crystal, space group, system, functional, remark, result, expt.
LuIn2Ga, P4/mmm, -0.8% uniaxial strain along [100], PBEsol, -, cell volume per atom 21.4 A^3/atom, -
Ag2Cd, I4/mmm, +1.5% biaxial strain in the (001) plane, PBEsol, -, cell length a 3.436 Å; c 9.070 Å; ρ_calc 10.18 g/cm^3; mean NN distance 2.853 Å; min. Cd–1NN distance 2.871 Å; maximum first-shell bond length around cadmium 3.436 Å, -
Sn5SiGe6, No. 156, -, LAK, "doubtful: the k-points may have missed a band edge, or a crossing of bands", computed band gap E_g 0.17 eV, -
SnS2, -, isolated sheet, LDA, -, computed E_g^dir 1.077 eV, -
VTiHf2O8, No. 8, -, CHGNet 0.3.0+D3(BJ) (machine-learned potential), -, lowest zone-center optical phonon frequency (negative if imaginary) -34.01 cm⁻¹, -
Pb2LaTaO6, C2/m, -, PBE, -, computed band gap E_g 1.98 eV, -
PbLi2O2, No. 15, -, SevenNet-l3i5 (machine-learned potential), doubtful: it relaxed to a cell whose proportions differ from the given one's by over 8%, enthalpy of formation -1.43 eV atom⁻¹, -
infinite-layer CoCaO2, No. 123, -, HSE06, -, computed band gap E_g 0.00 eV, -
TlBPAs, No. 160, "-3% biaxial strain in (11-20), no Poisson relaxation", PBEsol, -, mean NN distance 2.106 Å; min. As–1NN distance 2.178 Å; maximum first-shell bond length around arsenic 2.224 Å, -
AgCu3O2, Cmce, -1% uniaxial strain along [100], GLLB-SC, -, computed band gap E_g 0.96 eV, -
SnC7, P-6m2, -, PBE+D3(BJ), -, enthalpy of formation 2.25 eV atom⁻¹, -
ordered HfS1.2Se0.8, No. 8, -, HSE06@PBE, -, computed band gap E_g 1.26 eV, "HfS1.2Se0.8 (alloy, CdI2-type layered hexagonal, P-3m1): band gap 1.66 eV (300 K, optical absorption)"